Calculated properties

Q: What does rVV10 give for a neutral In vacancy (site 1 of 3) in indium monotelluride (C2/m, monoclinic) (36-atom supercell) (remark: doubtful)?
A: The net spin magnetization integrated over the cell is 0.492 μB and the maximum local spin moment is 0.090 μB.

Task: estimate the r2SCAN+SOC result for a neutral Ca vacancy in Ca₂In₃Rh (P6₃/mmc, hexagonal) (36-atom supercell).
Answer: N(E) within ~0.4 eV of EF 0.513 states/eV per atom

Q: What does TASK give for Nb₄NiZr₄ (I4/mmm, tetragonal)?
A: The N(E) within ~0.4 eV of EF is 1.136 states/eV per atom.

Q: What does r2SCAN give for substitutional Mo on the vanadium site in Ga₄MgV₂ (I4/mmm, tetragonal) (1/8 substitution) (remark: doubtful: the cells may be in different spin or electronic states, so their differences needn't come from the stated change)?
A: The energy of substitution is -1.14 eV.

Q: What does TM give for the (100) surface of NNbZr (P4/nmm, tetragonal) (6.6 Å thick layer) (remark: doubtful: it includes the strain energy of another functional's geometry)?
A: The specific surface energy is 2.68 J m⁻².

Task: estimate the HSE12s result for a freestanding sheet of F₆InScSn (P3, trigonal) (1 ML) (remark: doubtful).
Answer: electron affinity (EA) 3.36 eV

Task: estimate the r2SCAN result for CdMgS₂ (Pmc2₁, orthorhombic).
Answer: calculated width of the largest electronic gap close to EF 2.738 eV and calculated HOMO-LUMO gap 2.738 eV

Task: estimate the PET-OMat-S (machine-learned potential) result for Al₃PdSi₂Y₃ (P6̄2m, hexagonal) (remark: without LO-TO splitting).
Answer: highest optical phonon frequency at Γ 311 1/cm

Task: estimate the PET-OMat-S (machine-learned potential) result for ytterbium hexaboride (Pm3̄m, cubic).
Answer: volume 9.7 A^3/atom

Q: What does r2SCAN+D3(BJ) give for Sb substituting for Te (site 1 of 3) in Hf2TiSe3Te3 (P3m1) (1 in 12)?
A: The cell parameter a is 3.770 Å, the c-axis length is 19.53 Å, the average distance from the impurity site to the 3 nearest atoms is 2.922 Å and the relative change in mean atomic volume is -0.578 %.

Q: What does N12 give for the (112̄0) surface of MgRh₄Zn₃ (R3̄m, rhombohedral) (6.4 Å thick layer) (remark: doubtful: it includes the strain energy of another functional's geometry)?
A: The specific surface energy is 1.84 J m⁻².

Task: estimate the r2SCAN+rVV10 result for La₅S₈Y₃ (R3̄m, rhombohedral).
Answer: calculated width of the largest electronic gap close to EF 1.553 eV and calculated HOMO-LUMO gap 0.000 eV

Task: estimate the N12 result for CdMg₂Se₄Zn (Cm, monoclinic).
Answer: calculated bandgap 1.30 eV

Q: What does r2SCAN give for the (110) surface of CrH₆K₂Na (Fm3̄m, cubic) (11.4 Å thick layer)?
A: The magnetic moment is 0.30 μB per atom.

Task: estimate the SevenNet-0 (machine-learned potential) result for neutral interstitial F in F₆NaPdTl₂ (I4/mmm, tetragonal) (supercell size: 30 atoms, reference: pure elements) (remark: doubtful).
Answer: E_f -1.29 eV

Q: What does rMS-RPBEl give for In₂La₃ (Immm, orthorhombic) (remark: doubtful: it includes the strain energy of another functional's geometry)?
A: The E_form is -0.48 eV atom⁻¹.

Q: What does HISS give for the (101̄0) surface of AlGa₂Ni₄Y (R3̄m, rhombohedral) (3.5 Å thick layer) (remark: doubtful)?
A: The N(E) within ~0.2 eV of EF is 0.326 states/eV per atom.

In experiments on undoped AsLaOZn (tetragonal ZrCuSiAs-type, P4/nmm), the band gap is 1.5 eV (quoted from earlier work).
Task: estimate the HSE06 result for substitutional Hg on the Zn site in ZrCuSiAs-type AsLaOZn (1/8 substitution).
Answer: calculated width of the largest electronic gap close to EF 1.236 eV and calculated HOMO-LUMO gap 1.236 eV

Task: estimate the r2SCAN result for Cs2NbCl4Br2 (I4/mmm).
Answer: volume 32.5 A^3/atom

Q: What does SG4 give for As₄CdPb₂Zn (I4̄, tetragonal)?
A: The N(E) within ~0.4 eV of EF is 0.130 states/eV per atom.

Task: estimate the MACE-MPA-0 (machine-learned potential) result for substitutional Au on the Pd site in Pd₂Pt₅Y (Pbam, orthorhombic) (1/8 substitution).
Answer: energy of substitution 0.20 eV

Q: What does r2SCAN+D4 give for AgCu₄ (I4/mmm, tetragonal)?
A: The E_form is 0.07 eV atom⁻¹.

Task: estimate the HSE06 result for substitutional Br on the Se site (next to 4 Cd) in Cd₇HgS₆Se₂ (P3m1, trigonal) (1/6 substitution) (remark: doubtful).
Answer: calculated width of the largest electronic gap close to EF 0.529 eV

Q: What does PET-OMat-S (machine-learned potential) give for substitutional Li on the Ag site in AgGa₂PtSr (Cmme, orthorhombic) (1/6 substitution)?
A: The energy of substitution is -0.04 eV.